DFT results

r²SCAN gives a La$_3$Si$_2$O$_7$Cl$_3$(010) slab (P2$_1$) a surface energy per unit area of 0.5 J/m^2. r²SCAN gives MgOsO4 (P21/c) an average volume per atom of 11 Å^3/atom. r2SCAN+rVV10 predicts that Ta2Se (P4/nmm) has an average volume per atom of 19 Å^3/atom. In experiments on Ta2Se (P4/nmm), the volume is 18.67 Å³/atom (diffraction). r2SCAN+rVV10 gives In$_2$(N$_2$H$_6$)F$_8$·2H$_2$O (P-1) an enthalpy of formation of -1.6 eV per atom. r²SCAN predicts that the (110) surface plane of Ba$_3$Ta$_5$O$_{15}$ (barium tantalum oxide) (P4/mbm) has a r2SCAN molecular adsorption energy of H$_2$ of -0.16 eV. HSE06 gives tetragonal Ru$_2$Ge$_3$ a calculated E$_{gap}$ of 0.8 eV. Experimentally, it has a band gap of 0.34 eV (high-temperature, thermal gap). r2SCAN+rVV10 predicts that UVC$_2$ (uranium vanadium carbide) (Pnma) has an elongation ratio of the Wulff shape of 1.06, an equilibrium morphology flatness of 1.09, a fractional area of the dominant set of symmetry-equivalent faces on the Wulff polyhedron of 28 %, a weighted surface energy of the Wulff shape of 2.87 J/m^2, a formation energy of a 5 nm nanoparticle of -0.224 eV per atom and an equilibrium morphology sphericity of 0.95. RPBE gives a perovskite SrVO$_3$(100) slab a non-dissociative N$_2$ adsorption energy with the RPBE functional of -0.11 eV.